DFT results

formula	symmetry	case	theory	remark	result	observed
MgRe4O8	R-3m	-	DFT-PBE	-	density of states within about 0.4 eV of the Fermi level 0.238 states/eV per atom	-
CdSnZnO3	Pmm2	-	DFT (r2SCAN)	-	hole mass (harmonic mean over directions) 1.032 m_e	-
ordered WS0.5Se1.5	-	two-dimensional crystal	DFT-PBE	-	computed smallest direct gap 1.700 eV	-
ScBa2Ni3O7	Pmmm	at 8 GPa	DFT (r2SCAN)	-	density of states within about 0.4 eV of the Fermi level 0.277 states/eV per atom; spin polarisation near the Fermi level -29.69 %; largest spin moment on one atom 1.089 μB	-
cubic LaAlO3	Pm-3m	+1.6% uniaxial strain along [111], other dimensions held	HSE06@PBE	-	computed smallest direct gap 5.274 eV	unstrained LaAlO3 (perovskite, R-3c): band gap 5.6 eV
SnSi2O6	C222	at the lattice parameters of GeSi2O6	DFT (LDA)	-	mean distance to the nearest neighbour 1.627 Å; mean distance from the Sn site to its 4 nearest neighbours 1.909 Å	-
GdScSi4	I-4m2	-	MACE-MPA-0 (machine-learned potential)	-	elastic constant C44 11.14 GPa; Poisson's ratio (Hill average) 0.381; longitudinal speed of sound in a polycrystal 4.873 km/s; transverse speed of sound in a polycrystal 2.135 km/s; elastic Debye temperature 273.8 K	-
NaNO2 (sodium nitrite)	Imm2	(100) biaxial strain, ε = -1.2%	PBE0@PBE	-	computed smallest direct gap 5.432 eV	unstrained NaNO2 (Imm2): optical gap 3.14 eV (293 K)
Ag2Li3F5	I4/mmm	at 3 GPa	DFT-PBEsol	-	change in volume -3.766 %	-
CsCl-type YAg	-	-	DFT (r2SCAN)	-	density of states within about 0.2 eV of the Fermi level 0.587 states/eV per atom; mean Fermi velocity 6.148 10⁵ m/s; shear modulus (Hill average) 28.38 GPa; Young's modulus (Hill average) 75.25 GPa; elastic constant C11 100.7 GPa; elastic constant C12 57.55 GPa	C11 102.4 GPa (300 K, experiment quoted from Morris et al. 2004), C12 54 GPa (300 K, experiment quoted from Morris et al. 2004)
MoReTe4	P-6m2	at 8 GPa	SCAN	-	density of states within about 0.2 eV of the Fermi level 0.507 states/eV per atom	-
Pb2TiHfO6	I4mm	-	DFT-PBE	-	volume 14 Å³ per atom	-
In3PBi2	P3m1	-	DFT-PBEsol	without LO-TO splitting	highest zone-center phonon 279 cm⁻¹	-
8H-zinc(II) sulfide	P6_3mc	(0001) biaxial strain, ε = +1.2%	Stillinger-Weber (force field)	-	volume 20 Å³ per atom	unstrained ZnS (8-layer polytype, P63mc): volume 19.71 Å³/atom (diffraction)
SnGe2Si3N8	Pm	under biaxial strain of +3.6% in the (001) plane, other dimensions fixed	DFT-PBEsol	-	electron effective mass 0.30 electron masses	-
AuGaSeTe	P-6m2	on the lattice of InGaSeTe	DFT (LDA)	-	computed band gap 0.0 eV	-
Na2SbNbO6	P4/mmm	-	DFT-PBEsol	-	electron effective mass 0.26 electron masses	-
ScTaO4	P21/c	-	AM05	-	hole mass (harmonic mean over directions) 2.710 m_e	-
alpha-sodium cobalt oxide	-	-	MACE-MPA-0+D3(BJ) (machine-learned potential)	-	shear modulus (Hill average) 62.29 GPa; Young's modulus (Hill average) 156.6 GPa; elastic constant C11 221.0 GPa; elastic constant C12 81.92 GPa; elastic constant C13 59.46 GPa; elastic constant C33 148.2 GPa	-
B20 cobalt monogermanide	P2_13	-	DFT (LDA)	-	lowest optical phonon at the zone centre (negative if imaginary) 143.1 cm⁻¹	-
diamond (carbon)	-	(001) biaxial strain, ε = +2%	DFT-PBEsol	-	lowest optical phonon at the zone centre (negative if imaginary) 1255 cm⁻¹	-
cinnabar-type cadmium telluride	P3_121	under biaxial strain of +3% in the (10-10) plane, other dimensions fixed	DFT-PBE	-	mean distance to the nearest neighbour 2.937 Å; shortest distance from Te to its first shell of neighbours 2.936 Å; longest distance from Te to its first shell of neighbours 2.958 Å	-
GeSiS4	P-4m2	-	r2SCAN+rVV10	-	lowest optical phonon at the zone centre (negative if imaginary) 44.50 cm⁻¹	-
PdCo3	R-3m	-	PW91	-	magnetic moment 1.4 μB per atom	-
Eu2ZnAl3	R-3m	-	SCAN	-	magnetic moment 2.4 μB per atom	-
Ge2SiN4	R3m	(0001) biaxial strain, ε = -1.5%	PBE+D3	-	hole mass (harmonic mean over directions) 0.705 m_e	-
AgAl3	Pm-3m	-	DFT-PBEsol	-	density 4.764 g/cm³; mean distance to the nearest neighbour 2.855 Å; lattice constant a 4.037 Å; mean distance from the Ag site to its 12 nearest neighbours 2.855 Å	-
Hf2AgCd	P4mm	-	SCAN	-	density of states within about 0.2 eV of the Fermi level 0.333 states/eV per atom; mean Fermi velocity 5.785 10⁵ m/s	-
PdIrGe	P6_3/mmc	-	DFT-PBEsol	-	lattice constant a 4.228 Å; lattice constant c 5.543 Å; density 14.37 g/cm³; mean distance to the nearest neighbour 2.551 Å; shortest distance from Pd to its first shell of neighbours 2.441 Å; longest distance from Pd to its first shell of neighbours 2.441 Å	-
Re2Cr	P-3m1	(10-10) biaxial strain, ε = +2.4%	DFT (r2SCAN)	-	density of states within about 0.2 eV of the Fermi level 1.041 states/eV per atom	-
L12 trititanium aluminide	-	-	DFT-PBEsol	-	volume 16 Å³ per atom	Ti3Al (P63/mmc): volume 16.72 Å³/atom (300 K, diffraction)
Ba3MgSn4O12	Pmm2	-	DFT-PBE	doubtful	hole mass (harmonic mean over directions) 2.244 m_e	-